YPtMg (P-62m): calculated and measured properties

Lattice constant c
- calculated, DFT-r2SCAN: 4.102 Å
- experiment: 4.076 Å (Guinier powder X-ray diffraction)
- experiment: 4.088 Å (powder X-ray diffraction)

Lattice constant a
- calculated, DFT-r2SCAN: 7.33 Å
- experiment: 7.331 Å (powder X-ray diffraction)
- experiment: 7.306 Å (Guinier powder X-ray diffraction)